Crystal & Space group & Case & Functional & Remark & Result & experiment \\
\hline
Pt$_{7}$Sb & Fm-3m, no. 225 & - & DFT (LDA) & - & volume 15.5 Å³/atom & - \\
RuIrNi$_{2}$Si$_{8}$ & P4/mmm, no. 123 & - & DFT-PBEsol & without LO-TO splitting & top optical phonon 433 cm-1 & - \\
Pb$_{4}$CdS$_{3}$Se$_{2}$ & I4mm, no. 107 & - & DFT-PBEsol & - & shear modulus (Hill average) 26.22 GPa; Young's modulus (Hill average) 68.13 GPa; elastic constant C11 93.96 GPa; elastic constant C12 55.64 GPa; elastic constant C13 19.35 GPa; elastic constant C33 132.5 GPa & - \\
YScAu2Ge2 & P3m1 & - & DFT-PBEsol & - & elastic constant C33 145.9 GPa; elastic constant C44 60.16 GPa; Poisson's ratio (Hill average) 0.292; longitudinal speed of sound in a polycrystal 4.309 km/s; transverse speed of sound in a polycrystal 2.335 km/s; elastic Debye temperature 289.5 K & - \\
MoCu$_{4}$Al$_{3}$ & P4/mmm, no. 123 & in the MoRu$_{4}$Al$_{3}$ lattice & vdW-DF-cx & - & density of states within about 0.2 eV of the Fermi level 0.655 states/eV per atom; spin polarisation near the Fermi level 17.10 %; largest spin moment on one atom 0.310 μB & - \\
MgB$_{2}$GeN$_{4}$ & I-42m, no. 121 & -1.2% strain applied along the [100] axis & DFT (r2SCAN) & - & volume 8.4 Å³/atom & - \\
Al$_{2}$Ga$_{3}$N$_{4}$P & Imm2, no. 44 & - & hybrid DFT (HSE06) & doubtful & hole mass (harmonic mean over directions) 0.373 m_e & - \\
chalcopyrite AgGaSe2 & I-42d & +2.4% uniaxial strain along [110] & DFT (LDA) & - & energy relative to the unstrained cell 2.283 meV/atom; uniaxial stress, positive in tension 1.286 GPa & - \\
In3Al2P4Bi & R3m & - & DFT (r2SCAN) & - & volume 25.8 Å³/atom & - \\
rutile SnO$_{2}$ & - & uniaxial [110] strain of +1.6%, laterally clamped & rigid-ion Morse (force field) & - & energy relative to the unstrained cell 3.949 meV/atom; uniaxial stress, positive in tension 6.428 GPa & - \\
MgCuAl & Imma, no. 74 & at 20 GPa & DFT (r2SCAN) & - & volume 13.3 Å³/atom & - \\
MgZrZn & P4/nmm & - & HSE12s & - & lowest optical phonon at the zone centre (negative if imaginary) 83.26 cm⁻¹ & - \\
NaAlO$_{2}$ & I-42d, no. 122 & - & hybrid DFT (HSE06) & - & computed smallest direct gap 6.010 eV & - \\
lithium niobate-type MgTiO$_{3}$ & - & - & DFT-PBEsol & without LO-TO splitting & top optical phonon 782 cm-1 & MgTiO3 (R-3): highest zone-centre phonon 714 cm⁻¹ (powder, 293 K, Raman spectroscopy) \\
BaCu$_{2}$Si & R-3m, no. 166 & - & hybrid DFT (HSE06) & - & elastic constant C13 20.17 GPa; elastic constant C33 97.19 GPa; elastic constant C44 13.09 GPa; Poisson's ratio (Hill average) 0.290; longitudinal speed of sound in a polycrystal 4.133 km/s; transverse speed of sound in a polycrystal 2.249 km/s & - \\
ordered CdS$_{0.75}$Se$_{0.25}$ & R3m, no. 160 & - & hybrid DFT (HSE06) & - & computed band gap 1.69 eV & - \\
ordered Mg$_{0.2}$Cd$_{0.2}$Hg$_{0.6}$Se & R3m, no. 160 & - & DFT-PBEsol & without LO-TO splitting & top optical phonon 281 cm-1 & - \\
Cs$_{2}$SI$_{4}$ & I4/mmm, no. 139 & - & DFT (r2SCAN) & doubtful & hole mass (harmonic mean over directions) 4.571 m_e & - \\
MgSc$_{2}$SeS$_{2}$Te & P1, no. 1 & - & TASK & doubtful & hole mass (harmonic mean over directions) 2.442 m_e & - \\
MgVO$_{2}$ & C2/m, no. 12 & - & DFT-PBEsol & - & net moment 0.00 μB/atom & - \\
Cu2Ge4Sb5As & Cm & - & DFT-PBEsol & - & density of states within about 0.4 eV of the Fermi level 0.183 states/eV per atom & - \\
CaGeF$_{6}$ & R-3, no. 148 & - & DFT-PBEsol & - & bulk modulus 10 GPa & - \\
Mg$_{4}$SnC$_{2}$Sb & P-6m2, no. 187 & - & hybrid DFT (HSE06) & - & energy of formation 0.40 eV/atom & - \\
ordered CuAlSe$_{0.5}$S$_{0.5}$Te & C2, no. 5 & uniaxial [010] strain of +3%, laterally clamped & DFT (r2SCAN) & - & energy relative to the unstrained cell 5.426 meV/atom; uniaxial stress, positive in tension 2.416 GPa & - \\